Task: estimate the DFT-PBEsol result for a nanosheet of ZrSnS2TeSe.
Answer: formation energy -0.78 eV atom⁻¹

Q: What does DFT (LDA) give for rhombohedral Pt3SeS5 (R3, #146) (remark: doubtful: it includes the strain energy of another functional's geometry)?
A: The formation energy is -0.51 eV atom⁻¹.

Task: estimate the DFT (LDA) result for MoTe2 (P21/m) (remark: doubtful: it includes the strain energy of another functional's geometry).
Answer: formation energy -0.27 eV atom⁻¹
As measured, it has a formation enthalpy of -84 kJ/mol (powder, 298.15 K, quoted from O'Hare and Hope).

Q: What does DFT-PBEsol give for monoclinic H4MnO2Cl2 (C2/m, #12) (remark: not the ground state)?
A: The formation energy is -1.08 eV atom⁻¹.
Experimentally, H4MnO2Cl2 (C2/m) has a formation enthalpy of -1092 kJ/mol (monoclinic).

Task: estimate the BLYP result for orthorhombic MgCdZn3Se5 (Imm2, #44) (remark: doubtful: it includes the strain energy of another functional's geometry).
Answer: formation energy -0.87 eV atom⁻¹

Q: What does DFT-PBEsol give for orthorhombic AgTlTe (Pnma, #62) (remark: doubtful: it includes the strain energy of another functional's geometry)?
A: The formation energy is -0.15 eV atom⁻¹.
When AgTlTe (Pnma) is measured, the formation enthalpy is -63.6 kJ/mol, or -0.22 eV/atom (298 K, EMF).

Task: estimate the SevenNet-l3i5 (machine-learned potential) result for RhCuF8 (Imm2).
Answer: formation energy -1.32 eV atom⁻¹

Q: What does rev-vdW-DF2 give for a nanosheet of tetragonal PbSnO2 (P4mm, #99) (1 layer thick)?
A: The formation energy is -1.26 eV atom⁻¹.